{"formula": "TiNbMoCu", "sg": "F-43m", "xc": "optB88-vdW", "volume per atom [Å^3/atom]": 15.8}
{"formula": "ordered In0.25Ga0.5Al0.25", "sg": "P4/mmm", "xc": "OFR2", "volume per atom [Å^3/atom]": 19.2}
{"formula": "AsNdORu", "sg": "P4/nmm", "xc": "DFT (PBEsol)", "average DOS within approximately ±0.2 eV of the Fermi level [states/eV per atom]": 1.703, "spin polarization near the Fermi level [%]": 85.54, "maximum site-projected spin moment [μ_B]": 2.896}
{"formula": "SrCaSc2P2O2", "sg": "Pm", "xc": "DFT-LDA", "formation energy [eV/atom]": -2.33}
{"formula": "BiO6Sr2Ta", "sg": "C2/m", "xc": "DFT (PBEsol)", "me* [m0]": 0.48}
{"formula": "Ca2Cl2S", "sg": "P-3m1", "xc": "PET-OMat-S+D3(BJ) (machine-learned potential)", "G_Hill [GPa]": 14.97, "E_Hill [GPa]": 37.58, "second-order elastic constant C11 [GPa]": 68.31, "second-order elastic constant C12 [GPa]": 19.96, "second-order elastic constant C13 [GPa]": 14.93, "second-order elastic constant C33 [GPa]": 24.59}
{"formula": "Li2GaBS4", "sg": "I-4", "case": "on the lattice of Li2ScBS4", "xc": "DFT (r2SCAN)", "total (electronic + ionic) dielectric constant": 8.2}
{"formula": "arsenic(III) oxide", "sg": "Fdd2", "xc": "DFT (r2SCAN)", "volume per atom [Å^3/atom]": 18.6, "lab value": "As2O3 (P21/c): volume = 15.41 Å³/atom (diffraction)"}